Calculated properties

Calculations on a S-for-Cl substitution in tetragonal K3BaSe2Cl (space group P4/mmm, #123) (on 1 of 4 sublattice sites) with r²SCAN yield a lattice constant a of 6.525 Å, a lattice constant c of 6.455 Å, a mean distance from the doped site to its 6 nearest neighbours of 3.122 Å and a change in volume per atom of -0.039 %.
Calculations on an Ir-for-Ru substitution in trigonal TiVRuC (space group P-3m1, #164) (25% Ir-doped) with GGA-PBEsol yield a lattice constant a of 2.884 Å, a lattice constant c of 13.01 Å, a mean distance from the doped site to its 12 nearest neighbours of 2.790 Å and a change in volume per atom of 0.247 %.
With GGA-PBE, we obtain for Al substituting for Si (site 4 of 4) in SiGe (space group Pm) (1 in 16) a lattice constant a of 6.881 Å, a lattice constant b of 3.981 Å, a lattice constant c of 6.893 Å, a mean distance from the doped site to its 4 nearest neighbours of 2.463 Å and a change in volume per atom of 0.794 %.
Calculations on D022 ZrAl3 (space group I4/mmm) with GGA-PBE yield a lattice constant a of 3.960 Å and a lattice constant c of 9.023 Å.
Calculations on an O-for-N substitution (next to 1 Ge and 2 Sn) in hexagonal ordered Sn1.5Ge1.5N4 (space group P-6, #174) (on 1 of 16 sublattice sites) with r²SCAN yield a lattice constant a of 8.494 Å, a lattice constant c of 3.249 Å, a mean distance from the doped site to its 3 nearest neighbours of 2.012 Å and a change in volume per atom of 1.327 %.
With GGA-PBEsol, we obtain for an Au-for-Ni substitution in tetragonal NiIn2 (space group I4/mcm, #140) (on 1 of 8 sublattice sites) a lattice constant a of 6.454 Å, a lattice constant c of 5.318 Å, a mean distance from the doped site to its 10 nearest neighbours of 2.809 Å and a change in volume per atom of 2.164 %.
With GGA-PBE, we obtain for a N-for-O substitution (next to 2 Zr) in tetragonal NbZrO4 (space group P-4m2, #115) (on 1 of 16 sublattice sites) a lattice constant a of 3.585 Å, a lattice constant c of 5.237 Å, a mean distance from the doped site to its 2 nearest neighbours of 2.088 Å and a change in volume per atom of 0.703 %.
With GGA-PBE, we obtain for hexagonal RbVCl3 (space group P63/mmc, #194) a lattice constant a of 7.143 Å and a lattice constant c of 6.241 Å. Experimentally, RbVCl3 (P63/mmc) has a = 7.051, c = 5.985 Å (diffraction).
With GGA-PBE, we obtain for Si substituting for Ge in MnP-type PdGe (space group Pnma) (12.5% Si) a lattice constant a of 5.816 Å, a lattice constant b of 3.576 Å, a lattice constant c of 6.311 Å, a mean distance from the doped site to its 8 nearest neighbours of 2.633 Å and a change in volume per atom of -1.095 %.
With PBE+D3(BJ), we obtain for trigonal PtAsBr (space group P3m1, #156) a lattice constant a of 3.628 Å, a lattice constant c of 5.767 Å, a density of 8.841 g/cm³, a mean distance to the nearest neighbour of 2.559 Å and a mean spacing of the layers of 5.767 Å.
With GGA-PBEsol, we obtain for beta-Sn a lattice constant a of 5.818 Å, a lattice constant c of 3.168 Å, a density of 7.351 g/cm³, a mean distance to the nearest neighbour of 3.015 Å and a mean distance from Sn to its 6 nearest neighbours of 3.066 Å. Experimentally, it has a = 5.83 Å (β) and a density of 7.3 g/cm³ (white tin (β, body-centred tetragonal)).
Calculations on an In-for-Zn substitution in monoclinic Zn2Al3 (space group C2/m, #12) (on 1 of 14 sublattice sites) with GGA-PBEsol yield a lattice constant a of 4.910 Å, a lattice constant b of 14.17 Å, a lattice constant c of 2.812 Å, a mean distance from the doped site to its 12 nearest neighbours of 2.905 Å and a change in volume per atom of 2.028 %.
Calculations on rhombohedral NaBiTe2 (space group R-3m, #166) with GGA-PBE yield a lattice constant a of 4.510 Å and a lattice constant c of 22.91 Å.
With r²SCAN, we obtain for tetragonal LiAlSi (space group P4/nmm, #129) a lattice constant a of 3.999 Å and a lattice constant c of 6.668 Å.
With r²SCAN, we obtain for a Ga-for-Sn substitution in vacancy-ordered double perovskite Rb2SnCl6 (on 1 of 4 sublattice sites) a lattice constant a of 10.13 Å, a mean distance from the doped site to its 6 nearest neighbours of 2.362 Å and a change in volume per atom of -1.519 %.
Calculations on orthorhombic VOClBr (space group Imm2, #44) with PBE+D3(BJ) yield a lattice constant a of 3.547 Å, a lattice constant b of 3.598 Å, a lattice constant c of 12.23 Å, a density of 3.877 g/cm³, a mean distance to the nearest neighbour of 2.133 Å and a mean spacing of the layers of 6.117 Å.
With r²SCAN, we obtain for a Mn-for-Al substitution (site 1 of 2) in monoclinic InGa3Al2N6 (space group Cm, #8) (25% Mn-doped) a lattice constant a of 11.94 Å, a lattice constant b of 3.241 Å, a lattice constant c of 7.580 Å, a mean distance from the doped site to its 4 nearest neighbours of 1.993 Å and a change in volume per atom of 1.067 %.
With r²SCAN, we obtain for tetragonal ordered ZnSe0.5S0.5 (space group P-4m2, #115) a lattice constant a of 3.909 Å, a lattice constant c of 5.526 Å, a density of 4.756 g/cm³, a mean distance to the nearest neighbour of 2.373 Å and a mean distance from S to its 4 nearest neighbours of 2.353 Å.
With GGA-PBE, we obtain for In substituting for Sb in pyrite-type PtSb2 (space group Pa-3) (1 in 16) a lattice constant a of 6.555 Å, a mean distance from the doped site to its 4 nearest neighbours of 2.788 Å and a change in volume per atom of 0.368 %.
Calculations on orthorhombic MgZn2O3 (space group Immm, #71) with GGA-PBEsol yield a lattice constant a of 3.010 Å, a lattice constant b of 4.251 Å, a lattice constant c of 9.001 Å, a density of 5.855 g/cm³, a mean distance to the nearest neighbour of 2.116 Å and a shortest distance between two atoms of 2.107 Å.
With LDA, we obtain for bcc Fe (space group Im-3m, #229) a lattice constant a of 2.755 Å. In the lab, it shows a = 2.87 Å (298 K).
Calculations on trigonal ordered PtS0.5Se1.5 (space group P3m1, #156) with PBE+D3(BJ) yield a lattice constant a of 3.724 Å and a lattice constant c of 9.545 Å.
With GGA-PBEsol, we obtain for a Co-for-Ir substitution in hexagonal LiIr (space group P-6m2, #187) (on 1 of 18 sublattice sites) a lattice constant a of 2.628 Å, a lattice constant c of 4.361 Å, a mean distance from the doped site to its 12 nearest neighbours of 2.631 Å and a change in volume per atom of -0.743 %.
With GGA-PBE, we obtain for hcp Cu a lattice constant a of 2.565 Å, a lattice constant c of 4.243 Å, a density of 8.725 g/cm³, a mean distance to the nearest neighbour of 2.565 Å and a shortest distance between two atoms of 2.565 Å. Experimentally, Cu (fc cubic, Fm-3m) has a density of 8.96 g/cm³ (293 K).
Calculations on a Te-for-Se substitution (next to 3 Mo) in trigonal TaMoS2Se2 (space group P3m1, #156) (on 1 of 8 sublattice sites) with PBE+D3(BJ) yield a lattice constant a of 3.302 Å, a lattice constant c of 12.43 Å, a mean distance from the doped site to its 3 nearest neighbours of 2.705 Å and a change in volume per atom of 1.416 %.
With PBE+D3(BJ), we obtain for an As-for-Se substitution (site 2 of 3) in trigonal TaMoSSe3 (space group P3m1, #156) (doped with 8.33% arsenic and biaxially strained by +1% in the (0001) plane) a lattice constant a of 3.356 Å, a lattice constant c of 12.38 Å, a mean distance from the doped site to its 3 nearest neighbours of 2.613 Å and a change in volume per atom of -0.594 %.
Calculations on a N-for-O substitution (site 1 of 3) in monoclinic GeSi2O6 (space group C2, #5) (2.78% N-doped) with GGA-PBE yield a lattice constant a of 8.813 Å, a lattice constant b of 5.010 Å, a lattice constant c of 5.578 Å, a mean distance from the doped site to its 2 nearest neighbours of 1.780 Å and a change in volume per atom of 0.395 %.
Calculations on a Pd-for-Ru substitution in CsCl-type RuSi (12.5% Pd-doped) with GGA-PBEsol yield a lattice constant a of 2.925 Å, a mean distance from the doped site to its 8 nearest neighbours of 2.558 Å and a change in volume per atom of 1.544 %.
With GGA-PBEsol, we obtain for a Ti-for-In substitution in trigonal ScInAlN3 (space group P3m1, #156) ((0001)-oriented, in-plane biaxial strain of -1.5%, 1 of 4 sites doped) a lattice constant a of 3.075 Å, a lattice constant c of 7.594 Å, a mean distance from the doped site to its 6 nearest neighbours of 2.179 Å and a change in volume per atom of -0.904 %.
Calculations on S substituting for As (site 5 of 6) in Ga2AlAs3 (space group Cm) (4.17% S) with GGA-PBEsol yield a lattice constant a of 20.88 Å, a lattice constant b of 4.034 Å, a lattice constant c of 6.979 Å, a mean distance from the doped site to its 4 nearest neighbours of 2.477 Å and a change in volume per atom of 0.273 %.
With GGA-PBEsol, we obtain for a Ni-for-Pt substitution in NiAs-type PtSn (space group P63/mmc, #194) (on 1 of 16 sublattice sites) a lattice constant a of 4.115 Å, a lattice constant c of 5.417 Å, a mean distance from the doped site to its 8 nearest neighbours of 2.664 Å and a change in volume per atom of -0.894 %.
With GGA-PBEsol, we obtain for Ti substituting for W in tetragonal WSi2 (space group I4/mmm) (under +2% of biaxial strain in the (001) plane, 1 in 9) a lattice constant a of 3.266 Å, a lattice constant c of 7.793 Å, a mean distance from the doped site to its 10 nearest neighbours of 2.636 Å and a change in volume per atom of 0.311 %.